formula & space group & case & experiment & theory & remark & result \\
\hline
CdPbSe$_{2}$ & P3m1 & - & - & r2SCAN+rVV10 & - & theoretical density 6.79 g/cm^3; ΔE vs. competing phases 30 meV/atom; cohesive energy 3.13 eV atom⁻¹ \\
Ba3Si4H2 & P42/mnm & - & - & DD-RSH-CAM with spin-orbit coupling & - & calculated bandgap difference (lowest direct − fundamental, DD-RSH-CAM) 0.05 eV \\
germanium monosulfide (GeS) & Cmcm & - & GeS (phase not stated): band gap 1.65 eV (direct) & DFT (PBE) & - & calculated band-gap energy 0.60 eV \\
Be$_{2}$As$_{2}$O$_{7}$ & Cm & - & - & r2SCAN+rVV10 & - & calculated band-gap energy 3.29 eV \\
GaNiNaF$_{6}$ & R3 & - & - & r2SCAN+U & - & theoretical density 4.02 g/cm^3 \\
TiUSi & P4/nmm & - & - & r2SCAN+rVV10 & - & average volume per atom 20.0 Å³/atom \\
Ca2OsSi2 & Immm & - & - & r2SCAN meta-GGA & - & E$_{f}$ -0.51 eV atom⁻¹ \\
Sr$_{3}$BN$_{3}$ & P4/mmm & - & - & HSE06 hybrid DFT & - & calculated E$_{g}$^dir 1.35 eV \\
CPNF2 & Pmn21 & - & - & r2SCAN+D4 & - & E$_{f}$ -0.96 eV atom⁻¹ \\
AuAgRb$_{2}$Br$_{6}$ & I4/mmm & start: r²SCAN & - & G0W0@r2SCAN & - & lowest direct E$_{g}$^QP (G0W0 from r2SCAN) 0.66 eV; G₀W₀/r²SCAN gap difference E$_{g}$(direct) − E$_{g}$(fundamental) 0.10 eV \\
CrYO$_{2}$S & Imma & - & - & r2SCAN meta-GGA & - & largest altermagnetic band splitting 0.93 eV; avg. altermagnetic splitting ΔE$_{avg}$ 0.111 eV; altermagnetic (AM) stabilisation energy ΔE = min(E$_{non}$-AM) − min(E$_{AM}$) 2.9 meV per magnetic atom \\
Mn$_{2}$Li$_{6}$O$_{5}$ & P$\bar{1}$ & - & - & r2SCAN meta-GGA & - & theoretical density 2.98 g/cm^3; ΔE vs. competing phases 62 meV/atom; cohesive energy 4.23 eV atom⁻¹ \\
CoMnS2 & P-4m2 & - & - & r2SCAN+rVV10 & the magnetic order is undecided & maximum local magnetic moment 4.04 μ_B; net magnetization 0.30 T; absolute DOS spin polarization at E$_{F}$ 100 %; energy advantage of parallel spin alignment over the best alternative arrangement -243 meV per magnetic atom \\
AuAgBr$_{4}$ & P2/c & - & - & rev-vdW-DF2 & - & magnetic moment per atom 0.00 μ_B/atom \\
Na7Mn2Cl8F3 & R-3m & - & - & r2SCAN meta-GGA & - & E$_{f}$ -2.19 eV atom⁻¹ \\
magnesium fluoride (MgF$_{2}$) & R$\bar{3}$m & nonmagnetic calculation & MgF2 (P42/mnm): cohesive energy 352 kcal/mol; MgF2 (sellaite, P42/mnm): density 3.17 g/cm³ & DFT (PBE) & - & theoretical density 2.61 g/cm^3; cohesive energy 4.69 eV atom⁻¹ \\
AuRbBr$_{3}$ & C2/m & - & volume 33.93 Å³/atom (diffraction) & PBE0 & - & average volume per atom 37.1 Å³/atom \\
ReMo$_{3}$Hf$_{2}$ & P6$_{3}$/mmc & - & - & r2SCAN meta-GGA & - & shear modulus μ 68 GPa; Young modulus 185 GPa \\
CrMnSbO$_{6}$ & P$\bar{4}$2$_{1}$m & - & - & a test of r2SCAN+U's magnetic order (no splitting calculated) & - & average altermagnetic spin splitting (HSE06) 0.000 eV \\
LuAgIn & P-62m & - & - & r2SCAN meta-GGA & - & bulk modulus K 83 GPa \\
ThYB$_{4}$ & Immm & - & - & r2SCAN meta-GGA & - & E$_{f}$ -0.51 eV atom⁻¹ \\
InTcTi$_{2}$ & Fm$\bar{3}$m & - & - & r2SCAN meta-GGA & - & E$_{f}$ -0.31 eV atom⁻¹ \\
AlFe$_{3}$Li$_{4}$O$_{8}$ & R$\bar{3}$m & - & - & r2SCAN+U+V (U and V by linear response) & - & maximum local magnetic moment (r2SCAN+U+V) 4.03 μ_B \\
BiBaLi & P4/nmm & - & - & HSE06 hybrid DFT & - & calculated E$_{g}$^dir 0.67 eV \\